Compound  Symmetry  observed  Functional  Remark  Result
Cs$_6$S$_3$Br$_7$  P2, No. 3  -  an independent-particle absorption spectrum (r2SCAN+rVV10, shifted to HSE06's gap)  -  birefringence at a wavelength of 589 nm 0.334; optical constant n at 589 nm 1.97; calculated energy of the absorption threshold above the fundamental gap 0.12 eV
YMgCCl  P$\bar{3}$m1, No. 164  -  HSE06+D3  -  volume 18 Å3/atom
potassium hexafluoroplumbate(IV) (K$_2$PbF$_6$)  P$\bar{3}$m1, No. 164  -  r2SCAN  -  magnetization M 0.0 Bohr magnetons per atom
MgGa$_2$  Cmcm, No. 63  MgGa2 (phase not stated): formation enthalpy = -34.2 kJ/mol, or -0.11815 eV/atom (referred to solid Mg and solid Ga)  r2SCAN  -  heat of formation -0.1 eV atom⁻¹
BaN2  C2/c  -  r2SCAN+rVV10  -  volumetric mass density 5.03 g/cc
NbGa2Al  I-4m2  -  PBEsol  -  300 K nanowire resistivity for a square cross section 8 nm on a side 64.7 μΩ-cm
In2AsSeBr  P3m1  -  r2SCAN  -  CBM effective mass 0.16 m_0
NaLiNi$_2$Ge$_2$  P4mm, No. 99  -  PBEsol  -  phonon contribution to the resistivity at T = 300 K along the best-conducting axis 27.61 μΩ-cm; ratio of the largest to the smallest principal resistivity 22.59; 300 K nanowire resistivity for a square cross section 8 nm on a side 37.1 μΩ-cm
Sr3Al2Si2  Immm  -  phonons alone in PBEsol, at 300 K  -  electron λ$_{mfp}$(300 K) 8.8 nm
CsLiZrS$_3$  Cmcm, No. 63  -  r2SCAN  without LO-TO splitting  highest phonon wavenumber at q = 0 (without LO–TO splitting) 498 cm^-1
SrSb$_2$O$_2$S$_2$  P$\bar{1}$, No. 2  -  r2SCAN+rVV10  -  magnetization M 0.0 Bohr magnetons per atom
Cs$_2$PbBi$_2$Te$_5$  R3m, No. 160  -  r2SCAN+rVV10  -  volume 39 Å3/atom
CsNa$_2$NbS$_4$  I$\bar{4}$2m, No. 121  -  r2SCAN+rVV10  -  heat of formation -1.4 eV atom⁻¹
LiInSi$_2$O$_6$  C2/c, No. 15  volume = 11.19 Å³/atom (diffraction)  r2SCAN  -  volume 11 Å3/atom
silver sulfocyanide (AgSCN)  C2/m, No. 12  -  r2SCAN, of the electrons alone  -  n$_{max}$ − n$_{min}$ 0.470; n 1.970
Ca$_2$BCF$_3$  Pcca, No. 54  -  HSE06  -  calculated band-gap energy 1.7 eV